Simulation summary

Na2LiNb3O6 in Cm was studied in r²SCAN, where its static dielectric constant equals 13.3. AlRu in R-3m, No. 166 was studied in HSE, where its calculated band gap equals 0.00 eV. Experiment gives AlRu (Pm-3m) a band gap of 0 eV (metallic, no gap). TaGe2 in P6_222, No. 180 (at 10 gigapascals) was studied in MS-PBEl, where its density of states within about 0.2 eV of the Fermi level equals 0.366 states/eV per atom. Within HSE, AlIn2N3 in P3m1, No. 156 (at 10 gigapascals) is found to have a calculated smallest direct gap of 1.593 eV. Within LDA, IrNiCo2Zr2 in C2/m, No. 12 (remark: doubtful: it includes the strain energy of another functional's geometry) is found to have a formation energy of -0.54 eV/atom. Within r²SCAN, TaC in P-62m, No. 189 (at the lattice parameters of TaN) (remark: without LO-TO splitting) is found to have a highest zone-center phonon frequency of 892 cm-1. In2Zn6N in Fm-3m, No. 225 was studied in r²SCAN, where its electron-phonon coupling constant λ equals 0.852 and its electrons' mean free path at 300 K equals 5.593 nm. Sr4PtPd in P-1 was studied in HSE, where its volume equals 40.1 Å³/atom. Within LDA, Cu4RhFe in Amm2, No. 38 is found to have a density of states within about 0.2 eV of the Fermi level of 0.675 states/eV per atom, a spin polarisation near the Fermi level of -48.96 % and a largest spin moment on one atom of 2.607 μB. Within GGA-PBEsol, SnHf3 in Pm-3m, No. 221 is found to have a density of 12.96 g/cm³, a mean distance to the nearest neighbour of 3.094 Å, a lattice constant a of 4.376 Å and a mean distance from the Hf site to its 12 nearest neighbours of 3.094 Å. Hf6PtAl2 in P-62m (-1% biaxial strain in the (11-20) plane) was studied in HISS, where its calculated band gap equals 0.00 eV. Co2C in Pnnm, No. 58 was studied in MACE-MPA-0 (machine-learned potential), where its volume equals 9.1 Å³/atom. In the lab, it shows a volume of 9.38 Å³/atom (diffraction). AlNi2Mg in P4/mmm, No. 123 was studied in HSE, where its bulk modulus equals 121 GPa. ZrRh2Li in P4/mmm was studied in SOGGA11, where its density of states within about 0.2 eV of the Fermi level equals 0.481 states/eV per atom and its mean Fermi velocity equals 4.806 10⁵ m/s. Within GGA-PBEsol, Li3LuSc2Te6 in P-31m is found to have a volume of 25.2 Å³/atom. Mg2Ba4Sb3As in Cm, No. 8 was studied in PBEsol+D3, where its calculated smallest direct gap equals 0.709 eV. GaAl3PAs3 in Cm (-1.5% biaxial strain in the (010) plane) was studied in r2SCAN+D3(BJ), where its energy relative to the unstrained cell equals 5.355 meV/atom and its mean in-plane stress, positive in tension equals -2.636 GPa. Within GGA-PBEsol, Zn2Si2PAs3 in C2 (+3% biaxial strain in the (001) plane, other dimensions held) is found to have a calculated smallest direct gap of 0.928 eV. Within PBEsol+DMFT, Co2CaO6 in P-31m, No. 162 (+1.5% [11-20] uniaxial strain) is found to have a calculated band gap of 0.00 eV. Pt3Ag2Cu in P-3m1 was studied in PET-OMAD-S (machine-learned potential) (remark: without LO-TO splitting), where its highest zone-center phonon frequency equals 235 cm-1. Within r²SCAN, CuPt in Pmma, No. 51 is found to have a density of states within about 0.2 eV of the Fermi level of 0.790 states/eV per atom and a mean Fermi velocity of 3.584 10⁵ m/s. ordered HgSe0.8Te0.2 in R3m, No. 160 (-1.2% [0001] uniaxial strain) was studied in r²SCAN, where its lattice constant a equals 4.445 Å, its lattice constant c equals 53.60 Å, its density equals 7.858 g/cm³, its mean distance to the nearest neighbour equals 2.685 Å, its shortest distance from Se to its first shell of neighbours equals 2.652 Å and its longest distance from Se to its first shell of neighbours equals 2.697 Å. Mg2Sc6CO in Fm-3m was studied in GGA-PBEsol (remark: doubtful), where its electron-phonon coupling constant λ equals 0.394 and its electrons' mean free path at 300 K equals 4.276 nm. In3BiSb4O12 in P1 was studied in GGA-PBEsol, where its bulk modulus equals 23 GPa.